Al₂In₅N₅Sb₂ in R3m, No. 160 by DFT (PBEsol) → heat of formation -0.09 eV per atom
SnSi₂S in Cm, No. 8, at 1.5 GPa by rev-vdW-DF2 → mean atomic volume 21.2 Å^3/atom
PbSb₂O₆ (lead metaantimonate) in R3, No. 146 by SevenNet-l3i5 (machine-learned potential) (remark: without LO-TO splitting) → highest optical phonon frequency at Γ 657 1/cm
Ga5AlAs6 in Cm by revPBE → computed band gap 0.31 eV
ordered Ge₀.₅Si₀.₅O₂ in P6₃mc, No. 186, at 20 GPa by DFT (PBEsol) → cell parameter a 5.270 Å, c 8.593 Å, calculated density 2.646 g/cm3, nearest-neighbor distance averaged over all atoms 1.576 Å, shortest Ge–X distance (X in the first shell) 1.668 Å, maximum first-shell bond length around germanium 1.668 Å
LuTaO4 in P-4m2 by DFT (PBE) (remark: doubtful) → conduction-band effective mass 0.71 m₀
AlLa₃ in Pm3̄m, No. 221 by DFT (PBE) (remark: without LO-TO splitting) → highest optical phonon frequency at Γ 142 1/cm
SiGe in Pmm2, +0.8% biaxial strain in the (001) plane by PBE0@PBE → computed smallest direct gap 1.673 eV
ordered Ge₁.₅Si₁.₅N₄ in Imm2, No. 44 by DFT (PBE) → cell parameter a 5.679 Å, length of lattice vector b 5.703 Å, c 8.052 Å, calculated density 5.275 g/cm3, nearest-neighbor distance averaged over all atoms 1.869 Å, shortest Ge–X distance (X in the first shell) 1.869 Å
CuAgGeTe₃ in Cm, No. 8 by SevenNet-l3i5 (machine-learned potential) → lowest optical phonon frequency at Γ (imaginary shown as negative) 29.49 1/cm
Fe₂Co in Fmmm, No. 69, -2% (001) biaxial strain by DFT (PBEsol) → density of electronic states g(E) within roughly 0.2 eV on either side of the Fermi level 0.750 states/eV per atom, Fermi velocity averaged over the Fermi surface 3.678 10⁵ m/s, spin polarization near EF -34.73 %, largest single-site spin moment (m_max) 2.478 Bohr magnetons
rock salt rubidium chloride by DFT (PBEsol) → mean atomic volume 35.0 Å^3/atom; vs experiment: volume = 35.60 Å³/atom (diffraction)
ordered ZnS₀.₆Se₀.₄ in R3m, No. 160 by DFT (PBE) → hole effective mass (harmonic mean over directions) 0.344 m₀
NiMnCs₂I₆ in P3̄m1, No. 164 by DFT (PBEsol) (remark: doubtful: it includes the strain energy of another functional's geometry) → heat of formation -1.07 eV per atom
Al₉Co₂K in P6/mmm, No. 191 by DFT-LDA → mean atomic volume 16.8 Å^3/atom
KHF2 in I4/mcm, +0.75% uniaxial strain along [100] by PET-OMat-S+D3(BJ) (machine-learned potential) → strain energy per atom 0.091 meV atom⁻¹, uniaxial tensile stress (negative in compression) 0.290 GPa
WCdPb₂O₆ in Imm2, No. 44 by r2SCAN meta-GGA (remark: doubtful) → hole effective mass (harmonic mean over directions) 1.683 m₀
delafossite silver indium oxide in R3̄m, No. 166, -1% (0001) biaxial strain by DFT (PBEsol) → mean atomic volume 14.4 Å^3/atom; vs experiment: unstrained AgInO2 (R-3m): volume = 14.63 Å³/atom (diffraction)
AuGaSTe in Pm by DFT (PBEsol) → computed band gap 0.00 eV
ordered Zr₀.₅Ti₀.₅VN₂ in P2/m, No. 10, +2.4% (001) biaxial strain by MACE-MPA-0 (machine-learned potential) → mean atomic volume 10.0 Å^3/atom
Cs₂S₃ (dicesium trisulfide) in Cmc2₁, No. 36 by GLLB-SC → hole effective mass (harmonic mean over directions) 4.436 m₀
Ta₇HfN₈ in Cmmm, No. 65 by PET-OMAD-S (machine-learned potential) → heat of formation -1.19 eV per atom
In₃Mg in Pm3̄m, No. 221 by DFT (PBE) → mean atomic volume 26.0 Å^3/atom
α-germanium monoselenide in Pnma, No. 62, uniaxial strain ∥ [001]: -3% by rev-vdW-DF2 → maximum first-shell bond length around germanium 2.630 Å, mean strain normal to the load axis 1.008 %
TaVO4 in Cmmm by DFT (PBE) → heat of formation -2.58 eV per atom
Al₄GaInP₆ in C222, No. 21, uniaxial strain ∥ [010]: +1.5% by DFT (PBEsol) → hole effective mass (harmonic mean over directions) 0.290 m₀, strain energy per atom 1.151 meV atom⁻¹, uniaxial tensile stress (negative in compression) 1.205 GPa
AuSbV₂O₇ in C2, No. 5 by LDA+U (remark: doubtful) → conduction-band effective mass 1.88 m₀
TaLi₂AsO₆ in P4/m, No. 83 by DFT (PBE) → conduction-band effective mass 0.33 m₀
Co₂AgNi in P4/mmm, No. 123 by DFT (PBE) → density of electronic states g(E) within roughly 0.2 eV on either side of the Fermi level 1.408 states/eV per atom, spin polarization near EF -79.52 %, largest single-site spin moment (m_max) 1.787 Bohr magnetons, isotropically averaged Drude plasma energy 6.215 eV, ab-plane unscreened plasma frequency 6.082 eV, ħω_p,c 6.472 eV
BC₂N in Pmm2, No. 25, uniaxial strain ∥ [010]: +4.5% by PET-OMat-S (machine-learned potential) → mean atomic volume 6.2 Å^3/atom
Sr₂NaSiCl in P4mm, No. 99 by PET-MAD-S 1.6 (machine-learned potential) → G_VRH 10.48 GPa, E_VRH 26.29 GPa, c11 59.44 GPa, c12 5.19 GPa, c13 1.83 GPa, c33 31.89 GPa
ScYN₂ in P3̄m1, No. 164 by PET-OMat-S (machine-learned potential) → G_VRH 128.5 GPa, E_VRH 308.3 GPa, c11 342.6 GPa, c12 92.44 GPa, c13 77.17 GPa, c33 359.1 GPa